Computed values

PBE+U run on Ba₅VSn₄O₁₅ (space group #65) finished: formation enthalpy = -2.65 eV per atom
DFT (r2SCAN) run on SiO₂ (silicon dioxide) (space group #139), (001) plane strained biaxially by +1.5%, remaining dimensions unchanged finished: strain energy = 6.289 meV/atom, average in-plane stress (tensile positive) = 4.135 GPa
DFT (LDA) run on GaAlBN₃ (space group #156) finished: calculated smallest direct gap = 3.118 eV
DFT (r2SCAN) run on β-germanium(IV) nitride (space group #176) finished: cell volume per atom = 12.3 Å3/atom
DFT-PBEsol run on In₃AlP₂Sb₂ (space group #160) (remark: without LO-TO splitting) finished: highest optical phonon frequency at Γ = 326 cm-1
DFT-PBE run on TiSiO₄ (titanium orthosilicate) (space group #30), ε_biax = -1% in the (001) plane finished: electron effective mass m* = 2.20 mₑ
DFT-PBEsol run on ZrTi₃Si₈ (space group #21), +1% [100] uniaxial strain finished: DOS within ~0.4 eV of E_F = 0.346 states/eV per atom, strain energy = 1.236 meV/atom, longitudinal stress in uniaxial tension (+) or compression (−) = 3.101 GPa
rSCAN run on ZrNbNi₂ (space group #6) (remark: doubtful: it includes the strain energy of another functional's geometry) finished: formation enthalpy = -0.26 eV per atom
SevenNet-l3i5 (machine-learned potential) run on rock-salt indium(III) phosphide finished: v_L (polycrystal) = 4.403 km/s, aggregate shear-wave velocity V_S = 2.149 km/s, Debye temperature (elastic) = 259.4 K; vs experiment: InP (F-43m): longitudinal speed of sound = 5.13 km/s, Debye temperature = 321 K; InP (zincblende, F-43m): transverse speed of sound = 3.1 km/s (300 K)
PET-OMat-S (machine-learned potential) run on Pb₃C₂Ge (space group #156) (remark: without LO-TO splitting) finished: highest optical phonon frequency at Γ = 438 cm-1
DFT-PBEsol run on Ge₃Si₅ (space group #8), ε_biax = +1.5% in the (100) plane finished: strain energy = 5.287 meV/atom, average in-plane stress (tensile positive) = 2.490 GPa
rev-vdW-DF2 run on B2 CdLa finished: cell volume per atom = 29.6 Å3/atom; vs experiment: volume = 29.66 Å³/atom (diffraction)
DFT-PBEsol run on MoNi₂Sn (space group #225), ε_biax = +1.5% in the (001) plane finished: cell volume per atom = 13.8 Å3/atom
DFT-PBEsol run on Nb2O4Se (space group C2/m), at 6 GPa finished: cell volume per atom = 20.2 Å3/atom
SevenNet-0 (machine-learned potential) run on Sr₂TiMnO₆ (space group #225) (remark: not the ground state) finished: bulk elastic modulus = 130 GPa
WC run on CoCu₂ (space group #139) finished: net magnetization = 0.52 Bohr magnetons per atom